Task: estimate the DFT (LDA) result for Al2SeS (P-6m2) (+3% biaxial strain in the (0001) plane).
Answer: hole mass (harmonic mean over directions) 0.443 m_e

Q: What does DFT (r2SCAN) give for Sn (Pm$\bar{3}$m, No. 221)?
A: The volume is 28.6 Å³/atom.
Experiment gives Sn (I41/amd) a volume of 27.06 Å³/atom (298 K, diffraction).

Task: estimate the SevenNet-0+D3(BJ) (machine-learned potential) result for CdMg$_4$Se$_5$ (I$\bar{4}$m2, No. 119).
Answer: formation energy -1.10 eV/atom

Task: estimate the r2SCAN+rVV10 result for Cr$_3$Nb$_3$C$_4$ (P$\bar{3}$m1, No. 164) (at 5 GPa) (remark: doubtful).
Answer: density of states within about 0.2 eV of the Fermi level 0.858 states/eV per atom

Q: What does SevenNet-0 (machine-learned potential) give for a sheet of VAsBr (+3% biaxial strain in its plane)?
A: The energy relative to the unstrained cell is 15.13 meV/atom and the mean in-plane stress, positive in tension is 2.322 N/m.

Q: What does MACE-MPA-0 (machine-learned potential) give for WMo$_5$C$_6$ (Amm2, No. 38)?
A: The bulk modulus is 385 GPa.

Task: estimate the revPBE result for B2 MgAg.
Answer: density of states within about 0.2 eV of the Fermi level 0.300 states/eV per atom and mean Fermi velocity 12.71 10⁵ m/s

Task: estimate the DFT (PBE) result for Pt$_3$Si$_7$ (Im$\bar{3}$m, No. 229).
Answer: volume 16.2 Å³/atom

Task: estimate the DFT (LDA) result for monoclinic Hg7SeSTe5 (Cm) (+1.5% biaxial strain in the (001) plane, other dimensions held).
Answer: energy relative to the unstrained cell 4.690 meV/atom and mean in-plane stress, positive in tension 1.573 GPa

Task: estimate the DFT (PBE) result for WTiCV (R3m).
Answer: volume 13.2 Å³/atom

Task: estimate the DFT (LDA) result for InGaAlN$_3$ (P3m1, No. 156).
Answer: elastic Debye temperature 558.7 K

Q: What does PBE+D3(BJ) give for Ag2MnSiO4 (P-3m1) (+4.5% biaxial strain in the (0001) plane)?
A: The strain normal to the (0001) plane is -2.277 %.

Q: What does DFT (PBEsol) give for a 2D sheet of HfVS$_4$ (+1.6% uniaxial strain in its plane, at right angles to a shortest lattice vector)?
A: The work function is 5.79 eV.

Task: estimate the revTPSS result for Ga$_2$AlAs$_3$ (Imm2, No. 44).
Answer: computed smallest direct gap 0.886 eV

Task: estimate the HSE06@PBE result for Sr$_2$HfSnO$_6$ (I4/m, No. 87) (-1.5% biaxial strain in the (001) plane).
Answer: computed smallest direct gap 6.236 eV

Task: estimate the PBE+U result for Li$_2$VSiO$_5$ (P4/nmm, No. 129).
Answer: formation energy -2.77 eV/atom

Q: What does DFT (PBEsol) give for tetragonal PbTiO$_3$ (P4mm, No. 99) (+2% biaxial strain in the (001) plane, other dimensions held)?
A: The lowest optical phonon at the zone centre (negative if imaginary) is 79.65 cm⁻¹, the mean electronic relative permittivity is 7.008, the long-wavelength refractive index (mean over directions) is 2.647 and the birefringence (extraordinary less ordinary index) is -0.103.
In experiments on unstrained PbTiO3 (P4mm), the electronic permittivity is 7 (300 K) and the refractive index is 2.668 (ceramic, at 633 nm).

Task: estimate the DFT (r2SCAN) result for tetragonal GeO$_2$ (remark: doubtful: it includes the strain energy of another functional's geometry).
Answer: energy relative to the P41212 structure -105.8 meV/atom

Task: estimate the revPBE result for Zn$_2$HgTe$_3$ (I$\bar{4}$m2, No. 119).
Answer: hole mass (harmonic mean over directions) 0.123 m_e

Q: What does DFT (LDA) give for monoclinic NiP2 (C2/c) (+1.6% biaxial strain in the (100) plane, other dimensions held)?
A: The energy relative to the unstrained cell is 11.08 meV/atom and the mean in-plane stress, positive in tension is 7.659 GPa.

Task: estimate the hybrid DFT (HSE06) result for rhombohedral GeSb$_2$Te$_4$ (remark: doubtful: the step to a band edge, which was taken from another method's bands, may not hold here).
Answer: computed band gap 0.56 eV

Q: What does PBE+D2 give for Ge$_4$SSe$_2$Te (Pm, No. 6) (Pm order with 44% unlike pairs) (remark: doubtful: it includes the strain energy of another functional's geometry)?
A: The energy relative to the Pm order with 22% unlike pairs is 0.184 meV/atom.

Task: estimate the DFT (PBEsol) result for Cu$_3$TaAs$_2$I$_2$ (Imm2, No. 44).
Answer: density of states within about 0.4 eV of the Fermi level 0.464 states/eV per atom and energy relative to the Cmm2 order 184.6 meV/atom

Q: What does DFT (PBEsol) give for TiMo$_3$Co$_8$ (P$\bar{4}$m2, No. 115) (+1% biaxial strain in the (001) plane)?
A: The magnetic moment is 0.32 μB/atom.